Calculated properties

* Ta₃Co₂Cu [P4/mmm, no. 123]: HSE theoretical band gap Eg 0.00 eV
* W₂IrRh (110) surface [P4/mmm, no. 123], 7.7 Å thick film: HSE work function Φ 4.75 eV
* ZrP₂O₆F₂ [P3̄m1, no. 164], two-dimensional (2D) nanosheet, 1-layer slab: rev-vdW-DF2 E_vac − E_VBM 8.19 eV
* Zr3TaC2N2 [R-3m], neutral C vacancy, 32-atom cell, from the pure elements: r²SCAN energy of formation 1.44 eV
* SrPdNiZn [R3m, no. 160]: GGA-PBEsol cell volume per atom 20.2 A^3/atom
* IrAsTe (001) surface [P2₁3, no. 198], 9.2 Å thick film: GGA-PBEsol E_vac − E_VBM 4.82 eV
* Ga₃Al₅As₈ [Cm, no. 8], neutral Al vacancy (site 2 of 4), supercell of 32 atoms: GGA-PBEsol (remark: doubtful) net μ_spin per cell 0.302 μ_B, maximum local spin moment 0.028 μ_B
* Ba₃SrMg₈ [P3m1, no. 156], K replacing Ba (next to 3 Ba, 12 Mg and 1 Sr), on 1 of 9 sublattice sites: HSE density of states within about 0.4 eV of the Fermi energy 0.667 states/eV per atom
* EuRhSi3 [I4mm], neutral Si vacancy (4-fold site), 25-atom cell, from the pure elements: MACE-MPA-0 (machine-learned potential) energy of formation 1.56 eV
* K₄CuAgSbBi [Cm, no. 8]: r²SCAN ρ 4.008 g/cc, mean nearest-neighbor separation 3.074 angstrom, lattice parameter along the a axis 8.184 angstrom, b-axis lattice constant 10.59 angstrom, c-axis lattice parameter 6.297 angstrom, β (conventional cell) 91.81 degrees
* Pb₅S₂Se₂Te [Cm, no. 8], neutral S-on-Se antisite (site 2 of 2), 30-atom supercell, elemental reference states: AM05 (remark: doubtful: it includes the strain energy of another functional's geometry) energy of formation 0.18 eV
* WO₃ [P4̄2₁m, no. 113], Ir replacing W, on 1 of 8 sublattice sites: optB88-vdW (remark: doubtful: the moment doesn't fit the electron count, so bands are partly filled on this k-mesh) net μ_spin per cell 2.347 μ_B, maximum local spin moment 0.902 μ_B
* HgAl2Po4 [I-4]: r²SCAN lattice parameter along the a axis 6.403 angstrom, c-axis lattice parameter 12.25 angstrom
* YbPdTl [P31m], Hf substituting for Yb, 1 in 9: r²SCAN+SOC (remark: doubtful: the average over energy may be far from the value at the Fermi level itself, and can even change the other way) density of states within about 0.4 eV of the Fermi energy 2.979 states/eV per atom
* Ta₃Nb₂C₂N₃ [P3m1, no. 156], neutral C-on-N antisite (next to 6 Nb), supercell of 40 atoms: r²SCAN+SOC density of states within about 0.4 eV of the Fermi energy 0.460 states/eV per atom
* Sr2Rh4CuSb3 [C222], Co substituting for Rh (site 1 of 3), 1 in 12: GGA-PBEsol ΔE_sub 0.94 eV
* Gd₂BiO₂ [Fmmm, no. 69]: GGA-PBEsol density of states within about 0.4 eV of the Fermi energy 0.150 states/eV per atom, spin polarization ratio near the Fermi energy -16.48 %, maximum local spin moment 6.769 μ_B
* InGaN₂ [Cm, no. 8]: HSE theoretical largest spacing between adjacent energy levels near the Fermi level 1.604 eV, theoretical energy gap between occupied and unoccupied states 1.604 eV; vs observed: In0.5Ga0.5N (alloy, wurtzite, P63mc): band gap 1.75 eV (film, 295 K, optical absorption)
* Ba5Al5P [P-6m2], Sr substituting for Ba (9-fold site), 1 in 15: GGA-PBEsol density of states within about 0.4 eV of the Fermi energy 0.414 states/eV per atom
* Cu2ZnSnSeTe3 [Cm], (010) surface, 12.7 Å film: PET-OMAD-S (machine-learned potential) surface energy σ 0.46 J/m²
* YNiZn₁₁ [P1̄, no. 2]: r²SCAN density of states within about 0.4 eV of the Fermi energy 0.345 states/eV per atom
* Ta₂Se₅ [Pmmn, no. 59]: HSE06+D3 theoretical band gap Eg 1.49 eV
* Fr₂Tl₃I₅ (010) surface [C2/m, no. 12], 10.1 Å thick film: HSE mean nearest-neighbor separation 3.430 angstrom, distance between the top and bottom atomic planes of the slab 8.316 angstrom, minimum nearest-neighbour distance 3.267 angstrom
* Ni7Sn [P-6m2], neutral Ni vacancy (site 1 of 3), 24-atom cell: PBEsol+DMFT largest long-lived d-shell local moment in the paramagnetic state 0.327 μ_B, maximum short-time (τ = 0) d-shell moment 1.047 μ_B
* NbW4Mo [Amm2]: r²SCAN+SOC density of states within about 0.2 eV of the Fermi energy 0.391 states/eV per atom
* Bi2As2Se4TeS [P2/m]: HSE06+D3(BJ) (remark: doubtful: it includes the strain energy of another functional's geometry) mixing energy relative to BiAsSe₂Te and BiAsSe₂S in the R3̄m structure 7.926 meV atom⁻¹
* SrB₄O₇ [Pmn2₁, no. 31], Ge replacing B (site 2 of 2), on 1 of 16 sublattice sites: r²SCAN (remark: doubtful: the cell isn't fully relaxed) net μ_spin per cell 1 μ_B, maximum local spin moment 0.170 μ_B
* Ge₃SSeTe [P1, no. 1], neutral Li in an interstitial position, 36-atom supercell, elemental reference states: optB88-vdW (remark: doubtful: it includes the strain energy of another functional's geometry) energy of formation 0.38 eV
* Hf5Ir3 [P63/mcm], Au substituting for Ir, 8.33% Au: r²SCAN lattice parameter along the a axis 7.971 angstrom, c-axis lattice parameter 5.497 angstrom, ⟨dNN⟩ (dopant site, 11-fold coordination) 2.961 angstrom, relative change in volume per atom 0.696 %
* Sr₂Zr₂Sb₂OF₂ [I4/mmm, no. 139]: r²SCAN density of states within about 0.4 eV of the Fermi energy 0.269 states/eV per atom
* Ti₂SiAs₃ [P4̄m2, no. 115]: GGA-PBEsol density of states within about 0.4 eV of the Fermi energy 0.328 states/eV per atom
* TaFe4Al3 [P4/mmm], (110) surface, 4.1 Å film: GGA-PBEsol (remark: doubtful) spin polarization ratio near the Fermi energy -49.72 %